DFT results

Formula  Space group  System  experiment  Functional  Remark  Result
In₄Ga₃P₆Sb  R3m  -  -  PBEsol  -  K0 67 GPa
Fe-Pt-Ni compound Fe₃PtNi₄  Pmmm  +1% uniaxial strain parallel to [100]  -  PBEsol  -  magnetization M 1.37 μ_B/atom
Cr-Co compound CrCo₇  P4/mmm  (001)-plane biaxial strain: -1.5%  -  PBEsol  doubtful  magnetization M 0.93 μ_B/atom
titanium tantalum silicide (Ti₄TaSi₅)  P4/mmm  -  -  PBEsol  -  atomic volume 14.4 Å^3/atom
GaO (gallium monoxide)  P4₁2₁2  -  -  MACE-MPA-0+D3(BJ) (machine-learned potential)  -  C11 90.57 GPa; C12 123.9 GPa; C13 88.09 GPa; C33 193.2 GPa; C44 39.44 GPa
C₃I₃P₃  R3̄c  under 3 GPa  -  r2SCAN+rVV10  -  hole effective mass (harmonic mean over directions) 0.982 m_0
Sr2Nb2O7  Cmc21  -4.5% biaxial strain in the (001) plane, other dimensions held  -  r2SCAN  -  mean nearest-neighbor separation 1.977 Å; d_min(O–first shell) 1.793 Å; distance from O to its farthest first-shell neighbor 2.336 Å
NbIr2  Fd-3m  -  -  r2SCAN-L  -  atomic volume 16.2 Å^3/atom
V-Ru-Ni compound V₂RuNi₃  P4/mmm  -  -  PBEsol  -  electronic DOS in a window of about ±0.2 eV centered on the Fermi energy 1.264 states/eV per atom; Hill-averaged shear modulus GH 109.0 GPa; modulus of elasticity (Hill average) 284.9 GPa; C11 424.5 GPa; C12 127.8 GPa; C13 187.7 GPa
Cu-Al compound Cu₅Al₄  I4/mmm  -1% uniaxial strain parallel to [100]  -  WC  -  computed band-gap energy 0.00 eV
Fe-Co-Pd compound FeCo₉Pd₂  P3m1  -  -  HSE06  -  magnetization M 1.84 μ_B/atom
PbGe₂Si₅  Pmm2  under 4 GPa  -  r2SCAN+rVV10  doubtful: the k-mesh, or the interpolation on it, may be too coarse  refractive index at 589 nm 4.692
Li-Ir-Al compound Li₅Ir₆Al  Immm  -  -  HSE06  -  computed band-gap energy 0.00 eV
chromium cobalt palladium nitride (CrCo₂PdN)  P4/mmm  +1.6% uniaxial strain parallel to [001]  -  r2SCAN  doubtful: two programs disagree under PBEsol  length of lattice vector c 3.998 Å; d_min(Cr–first shell) 1.999 Å; distance from Cr to its farthest first-shell neighbor 1.999 Å
tantalum chromium aluminum carbide (Ta₂Cr₂AlC₃)  P6₃/mmc  -  -  r2SCAN  -  electronic DOS in a window of about ±0.4 eV centered on the Fermi energy 0.237 states/eV per atom; spin polarisation of the electronic states near the Fermi level 1.76 %; largest local spin magnetic moment μ_spin 1.796 μ_B
magnesium nickel oxide (Mg₃NiO₄)  Cmmm  -  -  r2SCAN+rVV10  -  enthalpy of formation -2.58 eV atom⁻¹
cadmium germanide (CdGe₂)  R3̄m  -  -  PBEsol  -  K0 55 GPa
ordered Mg₀.₅Cd₀.₂₅Zn₀.₂₅Te  I4̄2m  biaxially strained by +2% in the (001) plane, cell otherwise fixed  -  PBEsol+D3(BJ)  -  computed minimum vertical band gap 1.434 eV
ordered Mg₀.₅Zn₀.₅S₀.₈₇₅Se₀.₁₂₅  P3m1  -  -  LDA  -  hole effective mass (harmonic mean over directions) 0.642 m_0
ordered RbCd₀.₅Zn₀.₅F₃  Fm3̄m  -  -  AM05  -  K0 66 GPa
PbMn₂SeTe₂  P3m1  -  -  SevenNet-0 (machine-learned potential)  not the ground state  lowest zone-center optical phonon frequency (negative if imaginary) 17.67 cm-1
Sr-Ag compound Sr₅Ag  P4/mmm  (100)-plane biaxial strain: -1%  -  r2SCAN  -  computed band-gap energy 0.00 eV
LiCN (lithium cyanide)  Cc  under 0.5 GPa  LiCN (Pnma) at ambient pressure: volume 17.69 Å³/atom (diffraction)  HSE06  -  atomic volume 14.1 Å^3/atom
ordered Co₃NiSi₀.₅Ge₁.₅  P3m1  -  -  PET-OMat-S (machine-learned potential)  -  Hill-averaged shear modulus GH 38.75 GPa; modulus of elasticity (Hill average) 108.8 GPa; C11 286.4 GPa; C12 221.2 GPa; C13 99.04 GPa; C33 308.3 GPa
LaNiO₆Br  P312  in the unit cell of LaNiO₆I  -  PBEsol  -  largest local spin magnetic moment μ_spin 1.461 μ_B
Ru-Cu-Al compound Ru₂CuAl₄  R3̄m  -  -  SevenNet-0 (machine-learned potential)  -  C44 35.95 GPa; Poisson's ratio (Voigt–Reuss–Hill average) 0.375; isotropic aggregate VP 5.717 km s⁻¹; isotropic aggregate VS 2.556 km s⁻¹; Debye temperature from elastic wave velocities 356.1 K
Rb₂GeH₅F  I4mm  -  -  r2SCAN  -  electron effective mass 0.53 m_0
Zr4SiN5  R-3m  at 6 GPa  -  optPBE-vdW  -  atomic volume 11.2 Å^3/atom
Sr3Zn6Al3PbGe2  Fmm2  -  -  PET-OMat-S (machine-learned potential)  -  Hill-averaged shear modulus GH 27.47 GPa; modulus of elasticity (Hill average) 69.16 GPa; Poisson's ratio (Voigt–Reuss–Hill average) 0.259; isotropic aggregate VP 3.931 km s⁻¹; isotropic aggregate VS 2.243 km s⁻¹; Debye temperature from elastic wave velocities 264.6 K
rubidium copper zinc sulfide (RbCuZnS₂)  Cmme  -  -  AM05  -  computed minimum vertical band gap 2.201 eV
tantalum silver antimonide (TaAg₆Sb)  P4/mmm  -  -  HSE06  doubtful: it relaxed to a cell whose proportions differ from the given one's by over 8%  electronic DOS in a window of about ±0.2 eV centered on the Fermi energy 0.394 states/eV per atom; Hill-averaged shear modulus GH 17.79 GPa; modulus of elasticity (Hill average) 50.41 GPa; C11 130.5 GPa; C12 77.10 GPa; C13 98.75 GPa
Na3GaI4  I4/mmm  -  -  AM05  -  computed band-gap energy 2.15 eV